* NaBO<sub>2</sub> (R-3c, no. 167): DFT (r2SCAN) magnetization M 0.00 μ_B/atom
* KSrP (P4/nmm, no. 129): DFT (PBE) magnetization M 0.00 μ_B/atom
* BaAgSi (Immm, no. 71): DFT (r2SCAN) magnetization M 0.00 μ_B/atom
* CsAg<sub>2</sub>In<sub>2</sub>Sn<sub>2</sub> (R-3m, no. 166): DFT (r2SCAN) magnetization M 0.00 μ_B/atom
* Rb<sub>3</sub>Mn<sub>2</sub>CAs<sub>2</sub> (I4/mmm, no. 139): DFT (r2SCAN) magnetization M 0.00 μ_B/atom
* SrCuN (Cmcm, no. 63): DFT (r2SCAN) magnetization M 0.00 μ_B/atom
* CdMnCr<sub>4</sub>Se<sub>8</sub> (F-43m, no. 216): DFT (r2SCAN) magnetization M 1.21 μ_B/atom
* (C<sub>2</sub>H<sub>6</sub>O)(Cl<sub>2</sub>) (Cm, no. 8): r²SCAN+D4 magnetization M 0.00 μ_B/atom
* Li<sub>5</sub>PrZnSb<sub>3</sub> (R3m, no. 160): r²SCAN+rVV10 (remark: 4f moments left out) magnetization M 0.00 μ_B/atom
* Cs18Cu5O6Te6 (P1): DFT (r2SCAN) (remark: the magnetic order is undecided) magnetization M 0.03 μ_B/atom
* VBr3 (P63/mcm): r²SCAN+U+rVV10 magnetization M 0.00 μ_B/atom
* Li<sub>2</sub>CaGe (Pmmn, no. 59): DFT (r2SCAN) magnetization M 0.00 μ_B/atom
* Na<sub>2</sub>HgCl<sub>4</sub> (Imma, no. 74): DFT (r2SCAN) magnetization M 0.00 μ_B/atom
* V<sub>3</sub>Re<sub>2</sub>Os<sub>2</sub>Al (R-3m, no. 166): DFT (r2SCAN) magnetization M 0.00 μ_B/atom
* NiAs-type CrSb: r²SCANh magnetization M 0.00 μ_B/atom
* Rb<sub>3</sub>Ir<sub>4</sub>Te<sub>8</sub> (P2/m, no. 10): DFT (r2SCAN) magnetization M 0.00 μ_B/atom
* Cu<sub>4</sub>Mn<sub>7</sub>O<sub>16</sub> (C222<sub>1</sub>, no. 20): DFT (r2SCAN) (remark: the magnetic order is undecided) magnetization M 0.78 μ_B/atom
* FeOCl-type TiNBr: r²SCAN+D3 magnetization M 0.00 μ_B/atom
* Rb<sub>4</sub>VP<sub>2</sub>H<sub>2</sub> (I4/mmm, no. 139): DFT (r2SCAN) (remark: the magnetic order is undecided) magnetization M 0.11 μ_B/atom
* YFe<sub>3</sub> (Pm-3m, no. 221): DFT (r2SCAN) magnetization M 1.71 μ_B/atom; vs lab value: YFe3 (R-3m): net moment = 1.22 μB/atom (at a low temperature)
* KYCo<sub>2</sub>O<sub>5</sub> (P4/mmm, no. 123): r²SCAN+U+rVV10 magnetization M 0.00 μ_B/atom
* LiAcTeF2 (R3m): hybrid DFT (HSE06) magnetization M 0.00 μ_B/atom
* Cs<sub>2</sub>LiRuI<sub>6</sub> (P-3m1, no. 164): r²SCAN+rVV10 (remark: the magnetic order is undecided) magnetization M 0.10 μ_B/atom
* MgTi<sub>3</sub>Ni<sub>2</sub>B<sub>4</sub> (Pmmm, no. 47): DFT (PBE) magnetization M 0.00 μ_B/atom
* RbSbBr<sub>6</sub> (R-3, no. 148): r²SCAN+rVV10 magnetization M 0.00 μ_B/atom
* BaSrPtH6 (Pcca): DFT (r2SCAN) magnetization M 0.00 μ_B/atom
* LiZnSb (F-43m, no. 216): DFT (r2SCAN) magnetization M 0.00 μ_B/atom
* Ni<sub>5</sub>Te<sub>3</sub> (I4/mmm, no. 139): r²SCAN+rVV10 magnetization M 0.00 μ_B/atom
* Tm<sub>4</sub>Pt<sub>7</sub>Al<sub>6</sub> (Im-3m, no. 229): DFT (PBE) (remark: 4f moments left out) magnetization M 0.00 μ_B/atom
* FeCoSi (Imm2): DFT (r2SCAN) magnetization M 1.00 μ_B/atom
* BeBN (Cmcm, no. 63): DFT (r2SCAN) magnetization M 0.00 μ_B/atom
* Eu(OH)<sub>2</sub>·H<sub>2</sub>O (Pmc2<sub>1</sub>, no. 26): DFT (r2SCAN) (remark: the magnetic order is undecided) magnetization M 0.88 μ_B/atom